When AuPdZr₄ (space group P4/mmm) is calculated with PET-OMat-S (machine-learned potential), the elastic constant C44 is 61.71 GPa, the Poisson's ratio (Hill average) is 0.346, the longitudinal speed of sound in a polycrystal is 4.323 km/s, the transverse speed of sound in a polycrystal is 2.100 km/s and the elastic Debye temperature is 255.6 K.
When RuLaBa₂O₆ (space group P1̄) (at 4 GPa) is calculated with HSE06 (remark: not the ground state), the net magnetic moment is 0.30 μB per atom.
We ran PET-OMat-S (machine-learned potential) on CaAuAgGe2 (space group I-4m2) and found that its formation energy is -0.39 eV per atom.
We ran WC on InCuS₂ (space group P3m1) and found that its volume is 21.1 Å³ per atom. When InCuS2 (I-42d) is measured, the volume is 21.04 Å³/atom (diffraction).
We ran rVV10 on Pt₂PdSe₆ (space group R3̄) and found that its density of states within about 0.4 eV of the Fermi level is 0.368 states/eV per atom, its highest zone-centre vibration of the computed cell is 211.4 cm⁻¹ and its energy of mixing from PdSe2 and PtSe2 in the P-3m1 structure is 3.129 meV/atom.
We ran TM on Cu₃V (space group Pm3̄m) and found that its volume is 12.3 Å³ per atom.
We ran r²SCAN+rVV10 on AgAuCl₆ (space group R3̄) and found that its calculated band gap is 0.74 eV.
We ran MS2 on TiAg₂F₆ (space group P3̄1m) and found that its formation energy is -2.31 eV per atom.
When NiAl3 (space group C2/m) (+2% uniaxial strain along [100], other dimensions held) is calculated with GGA-PBEsol, the density of states within about 0.2 eV of the Fermi level is 0.480 states/eV per atom, the mean Fermi velocity is 6.693 10⁵ m/s, the energy relative to the unstrained cell is 2.134 meV/atom and the uniaxial stress, positive in tension is 2.466 GPa.
We ran r²SCAN on Al₂CuNiRu (space group I4mm) (+2.4% uniaxial strain along [110]) and found that its density of states within about 0.2 eV of the Fermi level is 0.431 states/eV per atom, its Drude plasma energy (mean over directions) is 5.160 eV, its resistivity times mean free path, ρλ (mean over directions) is 10.48 10⁻¹⁶ Ω m², its energy relative to the unstrained cell is 5.601 meV/atom and its uniaxial stress, positive in tension is 5.877 GPa.
We ran r²SCAN on Ga₃AgBa (space group I4̄m2) and found that its formation energy is -0.42 eV per atom.
When TaSbO5 (space group P4/n) is calculated with GGA-PBEsol, the mean electronic relative permittivity is 4.928, the long-wavelength refractive index (mean over directions) is 2.220 and the birefringence (extraordinary less ordinary index) is 0.044.